formula & space group & system & expt. & functional & computed energy band gap [eV] \\
\hline
4H-ZnS & - & - & band gap 3.85 eV (4H) & BLYP & 2.2 \\
In3N2As & P3m1 & - & - & LAK & 0.0 \\
C2 Pd1 Rb2 & P-3m1 & - & optical gap 2.77 eV (at the absorption edge's inflection point, at an unstated temperature, by diffuse reflectance, on a powder) & revPBE & 1.6 \\
CrB-type NiB & - & at 9 GPa & NiB (Cmcm) at ambient pressure: band gap 0 eV (metallic, no gap) & LDA (VWN) & 0.0 \\
ZrTiGe2 & R-3m & - & - & PBE & 0.0 \\
hexagonal GaN & - & at 12 GPa & GaN (P63mc) at ambient pressure: band gap 3.39 eV (300 K) & r2SCAN & 2.9 \\
zinc-blende BP & F-43m & at 2 GPa & BP (F-43m) at ambient pressure: band gap 2.1 eV & HSE06 & 2.1 \\
antifluorite Na2O & - & - & - & rSCAN & 2.6 \\
ordered Hf0.5Ti0.5Si2 & F222 & - & - & r2SCAN & 0.0 \\
Ni3 P1 & P6322 & - & Ni3 P1 (I-4): band gap 0 eV (a metal, no gap) & r2SCAN & 0.0 \\
Rb1 S2 Y1 & R-3m & -1% biaxial strain in the (0001) plane & Rb1 S2 Y1 (R-3m): band gap 4.04 eV (doped, band edge in photoluminescence excitation) & mBJ & 3.3 \\
Al & Fm-3m & -0.5% uniaxial strain along [110] & unstrained Al (Fm-3m): band gap 0 eV (a metal, no gap) & PBE & 0.0 \\
C2 V1 Zr1 & R-3m & - & - & r2SCAN & 0.0 \\
cassiterite (SnO2) & - & +4.5% biaxial strain in the (001) plane & unstrained SnO2 (rutile, P42/mnm): band gap 3.6 eV (single crystal) & GW (G₀W₀@PBE) & 1.8 \\
Al1 B1 N2 & R3m & -3% biaxial strain in the (11-20) plane, other dimensions held & - & PBEsol & 2.9 \\
Nb1 Se1 & Pm-3m & - & - & LDA & 0.0 \\